DFT results

| Crystal | Space group | Case | Functional | Remark | Result | measured |
|---|---|---|---|---|---|---|
| NaIrS2 | P-3m1 | (11-20) surface, 9.1 Å film | HISS | doubtful: it includes the strain energy of another functional's geometry | surface energy γ 1.36 J/m^2 | - |
| nickel metavanadate (NiV2O6) | C2/c | - | hybrid DFT (HSE06) | doubtful: two programs disagree under PBEsol | computed largest energy gap near the Fermi level 4.095 eV; computed energy separation between the highest filled and lowest empty states 4.095 eV | - |
| Zr5Sb3S | P63/mcm | lead-on-antimony substitution, sublattice concentration 1/12 | r²SCAN+SOC | - | density of electronic states g(E) within roughly 0.4 eV on either side of the Fermi level 0.532 states/eV per atom | - |
| Na6CrFeSi2C2O14 | Pm | - | BEEF-vdW | not the ground state; doubtful: it includes the strain energy of another functional's geometry | alloy formation enthalpy from the P21/m parent compounds Na3CrSiCO7 and Na3FeSiCO7 0.822 meV atom⁻¹ | - |
| silicon phosphide (SiP) | R3m | two-dimensional structure, 1-layer slab | HSE06+D3 | - | computed E_gap 2.17 eV | bulk SiP (Cmc21): band gap 1.71 eV |
| brownmillerite-type dicalcium aluminate | - | antimony-on-calcium substitution, sublattice concentration 1/8 | r²SCAN+D3(BJ) | - | net spin magnetisation per cell 1 μ_B | - |
| manganese gallate (MnGa2O4) | C2/m | (1 1 0)-oriented surface, 8.6 Å slab | N12 | not the ground state | electron affinity χ 3.74 eV | - |
| 2H-tungsten diselenide | - | platinum-on-tungsten substitution, sublattice concentration 1/8 | GW (G0W0@HSE06) | - | computed largest energy gap near the Fermi level 0.733 eV; computed energy separation between the highest filled and lowest empty states 0.733 eV | undoped WSe2 (layer-type, P63/mmc): band gap 1.2 eV |
| Nb4ZnAlC2 | P-6m2 | neutral niobium vacancy defect (site 1 of 2), 32-atom simulation cell | DFT (r2SCAN) | - | average outward displacement of the defect's nearest neighbors 0.062 Å; maximum change in position of a host atom 0.104 Å | - |
| Cu2SnCl6 | - | Au substituting for Cu in a sheet, 1 in 8 | HSE12s | doubtful | computed largest energy gap near the Fermi level 2.965 eV | - |
| CdZnO2 | P2 | indium-on-cadmium substitution (site 2 of 2), sublattice concentration 1/6 | DFT (PBEsol) | - | computed energy separation between the highest filled and lowest empty states 0.000 eV | - |
| Ta2Ru5Rh | Amm2 | - | r²SCAN+SOC | doubtful: it includes the strain energy of another functional's geometry | enthalpy of formation -0.27 eV atom⁻¹ | - |
| Y3Sc3In2N8 | R-3m | oxygen-on-nitrogen substitution (site 3 of 4), sublattice concentration 1/24 | DFT (r2SCAN) | - | a-axis length 3.328 Å; lattice parameter c 64.45 Å; average bond length at the dopant site (6 nearest neighbors) 2.379 Å; volumetric strain based on volume per atom -0.112 % | - |
| PbCdSn2Se4 | Pm | neutral tin vacancy defect (site 1 of 2), 32-atom supercell, referenced to the pure elements | DFT-LDA | doubtful: it includes the strain energy of another functional's geometry | formation energy 1.47 eV | - |
| Pt2AgSe4 | P2/m | neutral platinum vacancy defect (site 2 of 3), 28-atom supercell, referenced to the pure elements | DFT (r2SCAN) | - | formation energy 2.22 eV | - |
| CdZn2S3 | Cm | neutral Cd vacancy (site 1 of 2), 36-atom cell | DFT (r2SCAN) | - | average outward displacement of the defect's nearest neighbors -0.184 Å; maximum change in position of a host atom 0.267 Å | - |